According to DFT-PBE, Zn2CdO3 (space group I-4m2) has a computed energy band gap of 0.15 eV. At the DFT-PBE level, ZnCdS2 (space group P3m1) shows a V/N of 23.0 A^3/atom. According to DFT-PBEsol, NaCl-type tin monoarsenide has an average electron speed at the Fermi level of 14.53 10⁵ m/s. According to DFT (LDA), Rh (elemental rhodium) (space group Fd-3m) has a magnetization M of 0.00 μB per atom. Measurements on ZrN (NaCl type, Fm-3m) find a density of 7.349 g/cm³ (X-ray density). According to DFT (LDA), ZrN (zirconium(III) nitride) (space group F-43m) has a density ρ of 5.961 g/cm^3, a ⟨dNN⟩ of 2.119 Å, an a-axis lattice constant of 4.895 Å and an average of the 4 shortest interatomic distances from the Zr site of 2.119 Å. In experiments on HfSiTe (P4/nmm), the volume is 21.84 Å³/atom (diffraction). According to PET-MAD-S 1.6 (machine-learned potential), HfSiTe (hafnium silicon telluride) (space group P4/nmm) has a V/N of 22.6 A^3/atom. At the DFT-PBE level, AgCrO2 (space group C2/m) shows a highest Gamma-point phonon wavenumber of the calculated cell of 582.7 1/cm and a maximum local spin moment of 2.317 μB. At the DFT-PBE level, BiGaO4 (space group P3121) shows a density ρ of 5.603 g/cm^3, a ⟨dNN⟩ of 1.892 Å, an a-axis lattice constant of 5.297 Å, a c lattice constant of 12.54 Å and an average of the 4 shortest interatomic distances from the Bi site of 2.032 Å. According to DFT (LDA), Sn2GeSi (space group Pmm2) (-2% biaxial strain in the (001) plane) (remark: doubtful) has a N(E) within ~0.2 eV of EF of 0.078 states/eV per atom. At the DFT (r2SCAN) level, Ga5AlAs6 (space group R3) shows a V/N of 22.8 A^3/atom. At the DFT-PBEsol level, Ni3CoSi8 (space group Cmmm) (+4.5% uniaxial strain along [010]) shows a V/N of 12.9 A^3/atom. In the lab, LaMnSi (PbFCl type, P4/nmm) shows a saturation moment per atom of 0.08 μB. At the DFT (LDA) level, LaMnSi (space group P4/nmm) (spins ferromagnetic) shows a magnetization M of 0.57 μB per atom. As measured, unstrained WO3 (P21/c) has a smallest direct gap of 3.5 eV (direct optical gap, photoelectrochemical). At the GW (G0W0@PBE) level, ReO3-type tungstia (-3% uniaxial strain along [110]) shows a computed minimum vertical band gap of 1.946 eV. At the hybrid DFT (HSE06) level, ScAlN2 (space group P4/mmm) (+2.4% biaxial strain in the (100) plane) shows a computed minimum vertical band gap of 1.747 eV. According to PBE+D3(BJ), Hf2S3Se (space group P3m1) has an electron band mass of 0.54 mₑ. According to DFT (r2SCAN), CaIrO3 (calcium iridate) (space group Cmcm) has a N(E) within ~0.2 eV of EF of 0.628 states/eV per atom. According to DFT-PBEsol, Sn2AgMg2 (space group I41/amd) (+1.5% biaxial strain in the (100) plane) has a V/N of 23.4 A^3/atom. At the MACE-MPA-0 (machine-learned potential) level, NbBiSr2S6 (space group P4/mmm) (remark: without LO-TO splitting) shows a maximum zone-center phonon frequency (no LO-TO splitting) of 354 1/cm. In experiments on AlGaO3 (alloy, R-3c), the band gap is 6.45 eV (film, XPS energy-loss onset). At the DFT-PBEsol level, AlGaO3 (space group R3c) shows a computed energy band gap of 3.89 eV. At the PET-OMAD-S (machine-learned potential) level, Ga5Hg (space group P-6m2) shows a V/N of 18.9 A^3/atom. Experimentally, Pb2Pd (I4/mcm) has a volume of 22.95 Å³/atom (diffraction). According to DFT (r2SCAN), Pb2Pd (space group I4/mcm) has a V/N of 23.7 A^3/atom. At the DFT-PBE level, VSi (space group Pnma) shows a formation energy per atom of -0.40 eV per atom. At the r2SCAN+rVV10 level, In4GeTe7 (space group P-3m1) shows a V/N of 30.6 A^3/atom. At the PBE+D3(BJ) level, Sn3ZrS8 (space group C2/m) (-0.5% uniaxial strain along [010]) shows a d_max from S to its first coordination shell of 2.630 Å and an average strain perpendicular to the loading direction of 0.128 %.